Computed values

[r2SCAN+SOC] fluorite-type PtSn2 (#225), point defect Pb_Sn, 1 in 16: D(E) averaged from about 0.4 eV below to about 0.4 eV above E_F = 0.329 states/eV per atom
[HISS+SOC] LaAu2GaSn(100) surface (#129), 6.8 Å film (remark: doubtful: it includes the strain energy of another functional's geometry): surface energy = 1.13 J m-2
[HSE] Mg7In2 (#162) (remark: doubtful): D(E) averaged from about 0.2 eV below to about 0.2 eV above E_F = 0.256 states/eV per atom
[LDA] AgBrCl (Cm), sheet, 3 layers: D(E) averaged from about 0.2 eV below to about 0.2 eV above E_F = 0.781 states/eV per atom
[GGA-PBEsol] ZrNiGe(001) surface (#62), 14.6 Å film: D(E) averaged from about 0.2 eV below to about 0.2 eV above E_F = 0.598 states/eV per atom
[r2SCAN+SOC] SrLaTi2O6 (#31), point defect Sr_La^{0}, 40-atom cell: D(E) averaged from about 0.4 eV below to about 0.4 eV above E_F = 0.248 states/eV per atom
[TM] Ni4GeSi (#99), point defect V_Ni^{0} (5-fold site), 24-atom cell: D(E) averaged from about 0.4 eV below to about 0.4 eV above E_F = 0.326 states/eV per atom
[r²SCAN] KSbP2O8 (#148), point defect N_O (4-fold site), 1 in 32: substitution energy = 5.88 eV
[PET-OMat-S (machine-learned potential)] MgCuAs (#186): formation enthalpy = -0.32 eV/atom
[GGA-PBEsol] YPd6Sb4 (#187): D(E) averaged from about 0.4 eV below to about 0.4 eV above E_F = 0.441 states/eV per atom
[PBEsol+DMFT] InCoSb (#216), point defect Ir_Co, 1 in 8: long-time d-shell moment in the paramagnet (maximum over sites) = 0.174 Bohr magnetons, largest instantaneous d-electron local moment = 1.353 Bohr magnetons
[HSE] K2HgSiTe4 (#121): calculated maximum gap around the Fermi energy = 1.590 eV, calculated HOMO-LUMO energy gap ΔE_HL = 1.590 eV
[TASK] ScInS2(11-20) surface (#166), 5.5 Å film: VBM depth below vacuum = 4.32 eV
[PET-MAD-S 1.6 (machine-learned potential)] HfTi7N8 (#65), point defect V_Ti^{0} (site 3 of 4), 32-atom cell, from the pure elements: E_form = 2.88 eV
[HSE12s] Y4Au3Zn (P4/mmm), (110) surface, 5.0 Å film (remark: doubtful: it includes the strain energy of another functional's geometry): surface energy = 1.10 J m-2
[HSE] HfMoN(100) surface (#129), 9.5 Å film: E_vac − E_F = 3.36 eV
[PBEsol+DMFT] B2 CoFe, point defect Re_Co, 1 in 16: long-time d-shell moment in the paramagnet (maximum over sites) = 2.404 Bohr magnetons, largest instantaneous d-electron local moment = 2.679 Bohr magnetons
[GGA-PBEsol] TiNb7(100) surface (#139), 11.5 Å film: surface energy = 2.26 J m-2
[HSE] Ba7Bi3O2 (I4/mmm), neutral B interstitial, 24-atom cell, from the pure elements (remark: doubtful: it includes the strain energy of another functional's geometry): E_form = 2.01 eV
[r2SCAN+D3(BJ)-ATM] Y3Sb2Te(10-10) surface (#164), 11.2 Å film: surface energy = 1.58 J m-2
[PET-OMat-S (machine-learned potential)] ZrRuPdGa (#119), point defect V_Ru^{0}, 32-atom cell, from the pure elements: E_form = 1.11 eV
[HSE] Rb2AgBiCl6(100) surface (#87), 14.6 Å film: surface energy = 0.16 J m-2
[optPBE-vdW] Ti4W4Co4NiPt3 (#71): D(E) averaged from about 0.4 eV below to about 0.4 eV above E_F = 0.974 states/eV per atom, enthalpy of mixing ΔH_mix from the Pmmm end members TiWCoPt and TiWCoNi = 5.142 meV/atom
[GGA-PBEsol] Hf5VC2N4 (#156), point defect Hf_V^{0}, 48-atom cell (remark: doubtful: the cells may differ in a second way, such as a distortion that only some of them made, so their differences needn't come from the stated change): D(E) averaged from about 0.4 eV below to about 0.4 eV above E_F = 0.292 states/eV per atom
[GGA-PBEsol] Y2MnPt3Al4 (P-4m2), neutral Al vacancy (site 2 of 3), 30-atom cell, from the pure elements (remark: doubtful: it relaxed to a cell whose proportions differ from the given one's by over 8%): E_form = 2.34 eV
[r²SCAN] Ti4NbAl5 (#8), point defect V_Al^{0} (next to 5 Al and 7 Ti), 30-atom cell, from the pure elements: E_form = 2.75 eV
[HISS] RbHgTlCl6(11-20) surface (#149), 13.6 Å film: calculated E_g = 4.14 eV
[r2SCAN+SOC] Ir2ZnAl(110) surface (#225), 6.3 Å film: surface energy = 2.26 J m-2
[SOGGA] Sr3Ga4 (#71): D(E) averaged from about 0.2 eV below to about 0.2 eV above E_F = 0.663 states/eV per atom
[HSE03] triclinic BiNbO4: calculated maximum gap around the Fermi energy = 3.723 eV, calculated HOMO-LUMO energy gap ΔE_HL = 3.723 eV; vs experiment: optical gap = 3.36 eV (at an unstated temperature, by diffuse reflectance, on a polycrystal)
[rev-vdW-DF2] Pt3PdTe8 (#12), point defect S_Te (site 1 of 3), 1 in 24: D(E) averaged from about 0.4 eV below to about 0.4 eV above E_F = 0.400 states/eV per atom
[HSE] Rb2PdH6 (Fm-3m), Ba substituting for Rb, 1 in 8: calculated maximum gap around the Fermi energy = 4.093 eV, calculated HOMO-LUMO energy gap ΔE_HL = 0.000 eV